First-principles data

| compound | space group | theory | result | experiment |
|---|---|---|---|---|
| Cu8Sn | I4/mmm | r2SCAN | colour parameter L* 85; a* (CIELAB colour) 8; CIE 1976 b* coordinate 12; metric chroma C*ab 15 | - |
| C14H14CuN4O8 | P-1 | r2SCAN+rVV10 | effective electron mass along a direction 6° from [010] 21 mₑ | - |
| Sc12ZnAl3 | P4/mmm | r2SCAN | density of states at the Fermi energy 0.87 per eV per atom | - |
| BiCrAsO6 | C2 | r2SCAN+U | bismuth electric field gradient (Vzz) -14.0 ×10²¹ V/m²; Bi-site field-gradient asymmetry parameter 0.02; Bi quadrupolar coupling constant CQ (absolute value) 143 MHz; Bi NQR frequency ν_NQR (highest line) 23.8 MHz; chromium electric field gradient (Vzz) -6.79 ×10²¹ V/m²; Cr-site field-gradient asymmetry parameter 0.07 | - |
| ordered TiTa2.5Nb2.5 | C2/m | r2SCAN | worst-axis resistivity scaling figure of merit ρ0 × λ 11.0 ×10⁻¹⁶ Ω m² | - |
| CrRhZnGa | F-43m | r2SCAN | formation enthalpy -0.4 eV/atom | - |
| Mg4RuIrSi2 | P-6m2 | r2SCAN | shear elastic modulus 63.2 GPa; Young's modulus 158 GPa; Poisson coefficient 0.25; ρ_calc 5.53 g/cm3; bulk modulus (K) 96.0 GPa; universal elastic anisotropy index 0.47 | - |
| KZnPd2F8 | P-1 | r2SCAN | Nv at 300 K 3.3e+20 cm⁻³; splitting between the top valence band and the next same-spin band 0.43 eV; separation of the valence-band edges of the two spin channels 0.52 eV | - |
| La3PtIn3Ge2 | P-62m | r2SCAN | Im ε_inter at ħω = 3 eV 18; Im ε_inter at ħω = 5 eV 7.6 | - |
| Rb2KCrI6 | R-3 | r2SCAN+U+rVV10 shifted to the HSE06 gap | index of refraction at 589 nm for light polarized perpendicular to the c-axis 2.27; refractive index along the c axis at 589 nm 2.33 | - |
| AgPS2 | C2/c | r2SCAN | phosphorus electric field gradient (Vzz) -11.0 ×10²¹ V/m²; P-site field-gradient asymmetry parameter 0.25 | - |
| Ce2Ni7P4 | Pmn21 | r2SCAN | atomic volume 14 Å³ per atom | volume 13.95 Å³/atom (293 K, diffraction) |